Computed values

Q: What does r2SCAN give for BaSn2S5 (Pccn, #56)?
A: The length of lattice vector a is 6.701 Å, the unit-cell parameter b is 10.754 Å and the c-axis lattice parameter is 11.558 Å.
In the lab, BaSn2S5 (Pccn) shows a = 6.674, b = 10.607, c = 11.394 Å (293 K, diffraction, on the paper's own axes).

Task: estimate the PET-OMATPES (a learned potential that was trained on r2SCAN), at its own relaxed structure and not DFT's result for beta-Ba2TiO4.
Answer: volume 17.8 Å3/atom
In the lab, it shows a volume of 17.65 Å³/atom (diffraction).

Q: What does RPBE give for L21 Co2FeGe?
A: The site-resolved spin magnetic moment of Co is 1.45 Bohr magnetons and the site-resolved spin magnetic moment of Fe is 2.95 Bohr magnetons.
Experimentally, it has an ordered moment of 2.56 μB (for Fe, 5 K, powder neutron diffraction).

Task: estimate the r2SCAN+rVV10 result for rock-salt YbS (Fm-3m).
Answer: bulk modulus B 72 GPa
As measured, it has a bulk modulus of 72 GPa (298 K).

Q: What does r2SCAN+D4 give for normal spinel ZnFe2O4?
A: The site-resolved spin magnetic moment of Fe is 3.91 Bohr magnetons and the site-resolved spin magnetic moment of O is 0.10 Bohr magnetons.
In experiments on ZnFe2O4 (Fd-3m), the ordered moment is 3 μB (single crystal, for Fe, 6 K, single-crystal neutron diffraction).

Q: What does vdW-DF-cx give for K2FeGe3Se8 (P2_1, #4)?
A: The calculated energy gap is 0.00 eV.
When K2FeGe3Se8 (P21) is measured, the band gap is 1.95 eV (monoclinic).

Task: estimate the AM05 result for Ni2TaAl (Fm-3m, #225).
Answer: heat of formation -0.47 eV per atom

Q: What does r2SCAN, corrected for spin-orbit coupling give for minium (Pb3O4)?
A: The calculated energy gap is 1.48 eV.
Measurements on Pb3O4 (P42/mbc) find a band gap of 2.1 eV (n-type).

Task: estimate the BLYP result for tetragonal Mo2N.
Answer: site-resolved spin magnetic moment of Mo 0.00 Bohr magnetons

Q: What does r2SCAN give for phase II CsNO3?
A: The heat of formation is -1.08 eV per atom.
Measurements on it find a formation enthalpy of -506 kJ/mol, or -1.049 eV/atom (298 K).

Q: What does BEEF-vdW give for MnSiO3 (P21/c)?
A: The volume is 12.2 Å3/atom.
Measurements on it find a volume of 11.39 Å³/atom (diffraction).

Task: estimate the PBE+U result for layered LiCoO2 (R-3m, #166).
Answer: length of lattice vector a 2.841 Å and c-axis lattice parameter 14.136 Å
When it is measured, a = 2.816, c = 14.08 Å (HT-LCO, layered).

Q: What does r2SCAN+D3 give for ErPdSb (F-43m)?
A: The elastic stiffness constant C33 is 167 GPa, the elastic stiffness constant C44 is 56.3 GPa and the elastic stiffness constant C66 is 56.3 GPa.

Task: estimate the evGW0 result for BaSnS2 (P2_1/c, #14) (r2SCAN+rVV10 optimized structure).
Answer: calculated energy gap 2.92 eV
Experiment gives BaSnS2 (P21/c) a band gap of 2.4 eV (monoclinic).

Task: estimate the PBEsol result for perovskite PrScO3.
Answer: heat of formation -3.53 eV per atom

Q: What does an optimally tuned hybrid with spin-orbit coupling give for Rb2In2(Te4O10)(TeO3)2 (P-1) (on the r2SCAN structure)?
A: The calculated lowest direct bandgap is 5.25 eV.

Q: What does r2SCANh give for NaSi3BO8 (P-1, #2)?
A: The heat of formation is -2.89 eV per atom.

Task: estimate the r2SCAN result for orthorhombic SiP (Cmc2_1, #36).
Answer: binding energy per atom relative to free atoms 4.21 eV per atom

Task: estimate the BLYP result for TaV2 Laves phase (Fd-3m, #227).
Answer: site-resolved spin magnetic moment of Ta 0.00 Bohr magnetons and site-resolved spin magnetic moment of V 0.00 Bohr magnetons

Q: What does rev-vdW-DF2 give for zinc-blende AlP?
A: The longitudinal sound velocity is 7.96 km s⁻¹, the speed of sound (shear) is 4.50 km s⁻¹ and the Debye temperature T_D is 538 K.
When it is measured, the Debye temperature is 687 K (300 K).

Task: estimate the vdW-DF-cx result for jalpaite (Ag3CuS2).
Answer: heat of formation -0.06 eV per atom

Task: estimate the rVV10 result for perovskite LaRhO3.
Answer: heat of formation -2.35 eV per atom

Q: What does revPBE+D3 give for rock-salt CaS (remark: of the electrons alone, at long wavelengths)?
A: The refractive index is 2.24 and the birefringence δ is 0.000.

Q: What does r2SCAN0 give for dolerophanite (Cu2O(SO4))?
A: The heat of formation is -1.26 eV per atom.
As measured, it has a formation enthalpy of -917 kJ/mol (powder, 298.15 K, HCl solution calorimetry).